Computed values

rVV10 run on HPbOI in C2/m finished: V/N = 22 Å³ per atom; vs experiment: HPbOI (Pnma): volume = 21.56 Å³/atom (diffraction)
PET-MAD-S 1.6 (machine-learned potential) run on KIF2 in P63/mmc, (10-10) in-plane biaxial strain of +3%, no out-of-plane cell relaxation finished: strain energy = 6.053 meV per atom, average in-plane stress (tensile positive) = 1.157 GPa
rSCAN run on CdS in P3121 finished: calculated band gap = 1.4 eV; vs experiment: CdS (P63mc): band gap = 2.4 eV (bulk)
r²SCAN run on SnLi2Cs2O4 in C2/m, in the unit cell of Rb2Li2SnO4 (remark: without LO-TO splitting) finished: highest Γ-point phonon frequency = 684 1/cm
r2SCAN+D3(BJ) run on PtHf2S4Se2 in P3m1 finished: E_f = -1.4 eV per atom
HSE run on AuPd2RhMg4 in R-3m, uniaxial [0001] strain of -1% finished: calculated band gap = 0.0 eV
HSE run on γ-TeO2, uniaxial [100] strain of -3.6% finished: calculated band gap = 4.2 eV; vs experiment: TeO2 (P41212): optical gap = 3.69 eV (from a Tauc plot for an indirect gap, at room temperature, by diffuse reflectance, on a powder)
r2SCAN+D3(BJ) run on PdNO2F6 in Cmmm, pressure: 1.5 GPa finished: lattice constant b = 6.799 Å, lattice constant c = 5.439 Å, calculated density = 3.758 g/cm^3, mean NN distance = 1.645 Å